Within r2SCAN, CaYB2O6 (R-3) is found to have a theoretical band gap of 0.0 eV.

Cs3AuGe4 (Pmmn) (+2.4% isotropic strain within the (001) plane) was studied in r2SCAN, where its lattice constant a equals 7.435 Å, its lattice constant b equals 13.46 Å, its lattice constant c equals 6.124 Å, its density equals 4.801 g/cm³, its mean distance to the nearest neighbour equals 2.993 Å and its shortest distance from Ge to its first shell of neighbours equals 2.550 Å. Experiment gives Cs3AuGe4 (Pmmn) a = 7.179, b = 12.993, c = 6.122 Å (diffraction, on the paper's own axes).

Within r2SCAN, TlPbI2Br (Pmmm) (external pressure of 1 GPa) is found to have a longest distance from Br to its first shell of neighbours of 2.838 Å and a change in volume of -5.118 %.

beryllium monoxide (P42/mnm) (uniaxial strain ε = -2% along [100]) was studied in r²SCAN-L, where its volume equals 7 Å³/atom. In experiments on unstrained BeO (P42/mnm), the volume is 6.97 Å³/atom (diffraction).

Within PBEsol, Hf6CN5 (C2/m) (uniaxial strain ε = -2.4% along [010]) is found to have a density of states within about 0.4 eV of the Fermi level of 0.258 states/eV per atom, an energy relative to the unstrained cell of 8.715 meV/atom and a uniaxial stress, positive in tension of -10.41 GPa.

TiNi2Ga (P4/mmm) (+1.6% biaxial strain in the (001) plane) was studied in r2SCAN, where its lattice constant a equals 3.070 Å, its lattice constant c equals 5.486 Å, its density equals 7.546 g/cm³, its mean distance to the nearest neighbour equals 2.562 Å, its shortest distance from Ni to its first shell of neighbours equals 2.555 Å and its longest distance from Ni to its first shell of neighbours equals 3.070 Å.

Within N12, cubic antiperovskite Sr3SnO (shear strain of +4.5% between the [110] and [001] directions) is found to have an energy relative to the unstrained cell of 7.236 meV/atom and a shear stress of 1.938 GPa.

Within LDA, ordered VSe1.75S0.25 (P3m1) (ferromagnetic (0001) sheets with alternating magnetization) is found to have a density of states within about 0.4 eV of the Fermi level of 0.730 states/eV per atom and a largest spin moment on one atom of 0.745 μB.

Within TM, Ba3Ga3Si2SbO14 (P321) is found to have a theoretical band gap of 3.7 eV.

Sn7Ge5Si2 (Cm) was studied in GFN1-xTB (tight binding), where its volume equals 28 Å³/atom.

Ta2FeSi2 (P4/mbm) (at 6 GPa) was studied in PBEsol+DMFT, where its largest lasting moment of a d shell in the paramagnet equals 0.042 μB, its largest instantaneous moment of a d shell equals 1.678 μB and its mass enhancement of the quasiparticles equals 1.096.

Within PBE0, barium aluminum oxide (P6322) (+2.4% (0001) biaxial strain, out-of-plane dimension fixed) is found to have a theoretical smallest direct gap of 6.248 eV. Experimentally, BaAl2O4 (P63) has an optical gap of 6.5 eV (roughly, at 10 K, by ultraviolet excitation spectroscopy, on a powder).